{"compound": "SrZn2In", "space_group": "F-43m", "method": "DFT (LDA)", "remark": "without LO-TO splitting", "highest zone-center phonon [cm-1]": 177}
{"compound": "Sc3Ni2Zn", "space_group": "P4/mmm", "method": "MACE-MPA-0 (machine-learned potential)", "remark": "without LO-TO splitting", "highest zone-center phonon [cm-1]": 205}
{"compound": "Li3Lu2ScTe6", "space_group": "P-31m, no. 162", "method": "DFT-PBEsol", "remark": "without LO-TO splitting", "highest zone-center phonon [cm-1]": 294}
{"compound": "AlInN4Sc2", "space_group": "Cmmm, no. 65", "method": "DFT-PBEsol", "remark": "without LO-TO splitting", "highest zone-center phonon [cm-1]": 656}
{"compound": "BiF3", "space_group": "Cmcm, no. 63", "method": "BEEF-vdW", "remark": "without LO-TO splitting", "highest zone-center phonon [cm-1]": 395}
{"compound": "BeHg3S4", "space_group": "I-42m, no. 121", "method": "DFT-PBEsol", "remark": "without LO-TO splitting", "highest zone-center phonon [cm-1]": 506}
{"compound": "GeSi11", "space_group": "P-4m2, no. 115", "method": "GFN1-xTB (tight binding)", "remark": "without LO-TO splitting", "highest zone-center phonon [cm-1]": 440}
{"compound": "Co3PtN", "space_group": "Pm-3m", "system": "-1% biaxial strain in the (001) plane", "method": "DFT (r2SCAN)", "remark": "without LO-TO splitting", "highest zone-center phonon [cm-1]": 641}
{"compound": "C3Mg2", "space_group": "C2/m, no. 12", "system": "-1.5% biaxial strain in the (100) plane", "method": "HISS", "remark": "without LO-TO splitting", "highest zone-center phonon [cm-1]": 1776}
{"compound": "CF2N2Sr2", "space_group": "P-3m1, no. 164", "system": "-0.5% uniaxial strain along [1-100]", "method": "optPBE-vdW", "remark": "without LO-TO splitting", "highest zone-center phonon [cm-1]": 2074}
{"compound": "C4GeMoW2", "space_group": "P3m1, no. 156", "system": "on the lattice of W2MoSiC4", "method": "DFT (r2SCAN)", "remark": "without LO-TO splitting", "highest zone-center phonon [cm-1]": 759}
{"compound": "AlF5KRb", "space_group": "Pmmm, no. 47", "system": "+3% shear strain between [010] and [100]", "method": "DFT-PBEsol", "remark": "without LO-TO splitting", "highest zone-center phonon [cm-1]": 620}
{"compound": "Ag2Au3", "space_group": "C2/m, no. 12", "system": "-2.4% biaxial strain in the (001) plane", "method": "SevenNet-l3i5 (machine-learned potential)", "remark": "without LO-TO splitting", "highest zone-center phonon [cm-1]": 148}
{"compound": "Sn4PbS2Se3", "space_group": "Imm2", "system": "at 2 GPa", "method": "PET-OMat-S (machine-learned potential)", "remark": "without LO-TO splitting", "highest zone-center phonon [cm-1]": 193}
{"compound": "LaPdTe", "space_group": "P-6m2", "method": "PET-OMat-S (machine-learned potential)", "remark": "without LO-TO splitting", "highest zone-center phonon [cm-1]": 181}
{"compound": "Co3GeLa2", "space_group": "R-3m, no. 166", "system": "on the lattice of La2Rh3Ge", "method": "hybrid DFT (HSE06)", "remark": "without LO-TO splitting", "highest zone-center phonon [cm-1]": 178}
{"compound": "CdHg3ZnS5", "space_group": "R3m", "method": "Stillinger-Weber (force field)", "remark": "without LO-TO splitting", "highest zone-center phonon [cm-1]": 444}
{"compound": "As4Ca2HfZr", "space_group": "P2/m, no. 10", "method": "PET-OMat-S (machine-learned potential)", "remark": "without LO-TO splitting", "highest zone-center phonon [cm-1]": 223}
{"compound": "C4GeSi3Sn2", "space_group": "P3m1, no. 156", "method": "DFT-PBEsol", "remark": "without LO-TO splitting", "highest zone-center phonon [cm-1]": 802}
{"compound": "BaO3Sb", "space_group": "C2/m, no. 12", "method": "DFT (r2SCAN)", "remark": "without LO-TO splitting", "highest zone-center phonon [cm-1]": 606, "measured": "BaO3Sb (breathing-distorted cubic perovskite, Fm-3m): highest zone-centre phonon 672 cm⁻¹ (powder, Raman scattering)"}
{"compound": "Cd2GaLiS4", "space_group": "I-42m, no. 121", "system": "-1.5% biaxial strain in the (001) plane", "method": "PET-OMat-S (machine-learned potential)", "remark": "without LO-TO splitting", "highest zone-center phonon [cm-1]": 339}
{"compound": "Si2WZr3", "space_group": "Fmm2, no. 42", "method": "PET-OMAD-S (machine-learned potential)", "remark": "without LO-TO splitting", "highest zone-center phonon [cm-1]": 374}
{"compound": "MAX-phase CGaMo2", "method": "hybrid DFT (HSE06)", "remark": "without LO-TO splitting", "highest zone-center phonon [cm-1]": 645}
{"compound": "CSi5", "space_group": "P3m1, no. 156", "method": "DFT-PBEsol", "remark": "without LO-TO splitting", "highest zone-center phonon [cm-1]": 720}